* MoReSe4 in P-6m2: PBE+D3(BJ) cell volume per atom 19.3 A^3/atom
* MnV in Pm-3m: SevenNet-l3i5 (machine-learned potential) cell volume per atom 11.9 A^3/atom; vs experimental value: volume = 12.19 Å³/atom (diffraction)
* CuInGeSe4 in I-4, biaxially strained by +2% in the (001) plane: AM05 cell volume per atom 25.9 A^3/atom
* Hf2Ti3N5 in Immm, biaxially strained by +1.5% in the (010) plane: DFT-PBEsol cell volume per atom 10.5 A^3/atom